Simulation summary

## Cs₃As₆P (space group P4₁)
r2SCAN+rVV10 results
calculated least direct gap: 2.12 eV

## PtAg₂H₂ (space group Cmcm), spin-orbit: if heavy
the Boltzmann equation for a metal (r2SCAN, scaled by Ziman's formula, with PBEsol's spin-orbit correction) results
phonon-limited resistivity at 77 K by Ziman's formula in r2SCAN, with any correction for spin-orbit coupling: 1.17 μΩ cm

## Bi₂Nb₃Te₅ (space group I4̄3m)
r2SCAN+rVV10 results
volume: 24.7 Å³ per atom

## CaSnN2 (space group R-3m)
HSE06 hybrid DFT results
calculated least direct gap: 2.83 eV
measured: band gap = 2.3 eV (UV-vis diffuse reflectance)

## Ti₆W₃Hg (space group R3m)
r2SCAN+rVV10 results
remark: the magnetic order is undecided
largest atomic moment: 0.55 μB
magnetisation: 0.00 T
size of the spin polarisation at Fermi level: 0.00 %
lead of parallel spins over the best other order: -3 meV per magnetic atom

## LiMnN₂ (space group I4̄2d)
r2SCAN meta-GGA results
volume: 10.7 Å³ per atom

## Mg₄SnW₂O₁₂ (space group R3̄)
r2SCAN meta-GGA results
electronic permittivity: 4.37
lowest optical vibration at Γ: 123 cm⁻¹
highest vibration at Γ, with the longitudinal shift: 838 cm⁻¹

## Rb₄Pd₂PoSe₂S (space group Pmm2)
HSE06 with spin-orbit coupling results
band gap with spin-orbit coupling in HSE06: 0.53 eV
spin splitting at the valence edge in HSE06: 449 meV
linear coefficient of the valence edge's spin splitting in HSE06: 1.84 eV Å
share of Rashba's pattern in the valence edge's spins in HSE06: 50 %
share of the valence edge's spins on one axis in HSE06: 100 %
overall share of the valence edge's spins on one axis in HSE06: 100 %